According to EAM (force field), Ta2Mo (P-3m1) has a bulk modulus B_0 of 218 GPa. According to PBEsol, 3C-Ag has a bulk modulus B_0 of 119 GPa. Experiment gives it a bulk modulus of 103.8 GPa (300 K, adiabatic). According to PBEsol, Na2AgI3 (P-3m1, #164) has a bulk modulus B_0 of 24 GPa. At the PET-MAD-S 1.6 (machine-learned potential) level, SbBPAs (R3m, #160) shows a bulk modulus B_0 of 60 GPa. At the LDA level, cubic ZrN shows a bulk modulus B_0 of 288 GPa. When it is measured, the bulk modulus is 248 GPa. According to PET-OMat-S (machine-learned potential), TiNbCN (P3m1, #156) has a bulk modulus B_0 of 250 GPa. At the MACE-MPA-0 (machine-learned potential) level, BaAl2TiO6 (P4/mmm, #123) shows a bulk modulus B_0 of 171 GPa. At the GFN1-xTB (tight binding) level, V5CN4 (I4/m) shows a bulk modulus B_0 of 179 GPa. According to SevenNet-0 (machine-learned potential), Zr3CrN4 (Pm-3m, #221) has a bulk modulus B_0 of 283 GPa. At the PET-OMat-S (machine-learned potential) level, InBAsSb (Pmm2, #25) (remark: doubtful: the cell is unstable against strain in DFT) shows a bulk modulus B_0 of 59 GPa. At the MACE-MPA-0 (machine-learned potential) level, AlSc3O6 (R3, #146) shows a bulk modulus B_0 of 178 GPa. According to MACE-MPA-0 (machine-learned potential), B2NP (P-4m2, #115) (remark: doubtful: it relaxed to a cell whose proportions differ from the given one's by over 8%) has a bulk modulus B_0 of 167 GPa.